Computed values

1. Zr10CrSb5 (I422), -1% uniaxial strain along [110]: PET-OMAD-S (machine-learned potential) volume 20.9 Å³/atom
2. Al3Ga2InP6 (Cm), -1.6% [001] uniaxial strain: GFN1-xTB (tight binding) volume 22.3 Å³/atom
3. MgAgAs-type PtTiGe: PET-MAD-S 1.6 (machine-learned potential) volume 17.5 Å³/atom
4. TiSi2O6 (C222): PBE volume 16.0 Å³/atom
5. SbHF2 (P4/mmm): SevenNet-0 (machine-learned potential) volume 20.9 Å³/atom
6. ordered Mg0.75Zn0.25O (R-3m), biaxial ε∥ = -1.5%, (10-10) plane: PBEsol volume 9.2 Å³/atom
7. CoB (Pnma), +2% [100] uniaxial strain: PBEsol volume 7.6 Å³/atom; vs expt.: unstrained CoB (Pnma): volume 7.86 Å³/atom (diffraction)
8. Cu6Ir3Pt (P-6m2), at 8 GPa: PBE+D3(BJ)-ATM volume 12.6 Å³/atom
9. Al2Ru (I4/mmm), external pressure of 15 GPa: PBE volume 13.0 Å³/atom
10. rutile TiO2 (P4_2/mnm), +3% [110] uniaxial strain: MACE-MPA-0 (machine-learned potential) volume 10.9 Å³/atom; vs expt.: unstrained TiO2 (P42/mnm): volume 10.39 Å³/atom (diffraction)
11. ZrBaO2 (R3m): PET-MAD-S 1.6 (machine-learned potential) volume 20.1 Å³/atom
12. NbTaSiGe (Pmm2), external pressure of 1.5 GPa: PBEsol volume 16.0 Å³/atom
13. Heusler SnCo2Zr (Fm-3m): r2SCAN volume 15.3 Å³/atom; vs expt.: volume 15.13 Å³/atom (diffraction)
14. MgZn3O4 (Cc): PBEsol volume 11.9 Å³/atom
15. LiPdGa2 (Fm-3m): PBEsol volume 14.0 Å³/atom; vs expt.: volume 13.87 Å³/atom (diffraction)
16. WTiSi4 (Amm2): SevenNet-0 (machine-learned potential) volume 14.1 Å³/atom
17. Cu2Ni2Co (R3m): EAM (force field) volume 11.3 Å³/atom
18. SiO2 (C2), -1.5% biaxial strain in the (001) plane: non-SCC DFTB (tight binding) volume 15.9 Å³/atom; vs expt.: unstrained SiO2 (P3221): volume 13.03 Å³/atom (diffraction)
19. tetragonal perovskite TiPbO3: PBEsol (remark: doubtful: it relaxed to a cell whose proportions differ from the given one's by over 8%) volume 12.7 Å³/atom; vs expt.: volume 12.67 Å³/atom (158 K, diffraction)
20. akimotoite (MgSiO3) (R-3), +1% uniaxial strain along [0001]: rigid-ion Morse (force field) volume 9.3 Å³/atom; vs expt.: unstrained MgSiO3 (R-3): volume 8.75 Å³/atom (diffraction)
21. AuCs2SbCl6 (P4/mmm): r2SCAN volume 31.5 Å³/atom
22. Al2NP (R-3m): PBE volume 12.1 Å³/atom
23. FeO2 (Fd-3m): PET-OMat-S (machine-learned potential) volume 12.6 Å³/atom; vs expt.: FeO2 (P1): volume 14.21 Å³/atom (diffraction)
24. ordered CoP0.5As0.5 (Pmc2_1): PET-MAD-S 1.6 (machine-learned potential) volume 12.2 Å³/atom